formula & space group & system & functional & remark & result & lab value \\
\hline
molybdenum(IV) sulfide (MoS$_2$) & - & two-dimensional crystal, uniaxial strain ε$_{yy}$ = -1.6%, y in-plane and ⊥ shortest lattice vector & DFT-LDA & - & electron affinity 4.12 eV & - \\
wurtzite cadmium(II) telluride & - & - & GGA-PBEsol & - & density 5.821 g/cm³; mean distance to the nearest neighbour 2.811 Å; lattice constant a 4.585 Å; lattice constant c 7.521 Å; mean distance from the Te site to its 4 nearest neighbours 2.812 Å & density = 5.9 g/cm³ (wurtzite, 300 K), a = 4.57, c = 7.47 Å (hexagonal) \\
WC-type niobium(III) nitride & - & pressurized to 9 GPa & rSCAN & - & density of states within about 0.2 eV of the Fermi level 0.090 states/eV per atom & - \\
trigonal Br$_6$CdGe$_2$ & P$\bar{3}$m1 & - & GGA-PBE & - & mean electron mass 0.35 electron masses & - \\
chromic iodide (CrI$_3$) & - & two-dimensional crystal & HSEsol & - & ionization potential 6.55 eV & - \\
tetragonal CoNi$_3$Pt$_2$Si$_6$ & P4mm & (001) biaxial strain, ε$_∥$ = +1%, ε$_⊥$ = 0 & r²SCAN & - & density of states within about 0.4 eV of the Fermi level 0.256 states/eV per atom & - \\
monoclinic AuCu$_2$O$_4$Sb & P2/m & - & GGA-PBEsol & - & density of states within about 0.2 eV of the Fermi level 0.501 states/eV per atom & - \\
wurtzite InP & P63mc & - & HSE & - & calculated smallest direct gap 1.303 eV & InP (P63mc): band gap = 1.42 eV (nanostructure, 300 K, photoluminescence) \\
tetragonal GeN$_4$Si$_2$Zn & I$\bar{4}$ & [001] axis strained uniaxially by -2% & MACE-MPA-0 (machine-learned potential) & - & volume 11.5 Å³ per atom & - \\
orthorhombic Al$_4$AsSb$_3$ & Cmmm & - & GGA-PBE & doubtful: it includes the strain energy of another functional's geometry & energy of formation 0.17 eV per atom & - \\
Sn2Pb2SSe3 & Pm & - & HSE06@PBE & - & calculated band gap 1.09 eV & - \\
HfSiO4 & I41md & at 20 GPa & HSE06@PBE & - & calculated smallest direct gap 5.429 eV & - \\
monoclinic GaIn$_3$N$_4$ & Pm & [010] axis strained uniaxially by -0.8% & GFN1-xTB (tight binding) & - & volume 16.1 Å³ per atom & - \\
rhombohedral chromic fluoride (CrF$_3$) & R$\bar{3}$c & - & GGA-PBE & - & largest spin moment on one atom 2.708 μB & ordered moment = 3 μB (for Cr, 4.2 K) \\
indium(II) telluride-II & - & - & PET-OMat-S (machine-learned potential) & without LO-TO splitting & top optical phonon 67 cm⁻¹ & - \\
trigonal cobalt dichloride (CoCl$_2$) & P$\bar{3}$m1 & lattice parameters set to CoBr$_2$ values & HSE & - & calculated band gap 4.31 eV & unstrained CoCl2 (R-3m): optical gap = 3.35 eV (single crystal, charge-transfer absorption edge) \\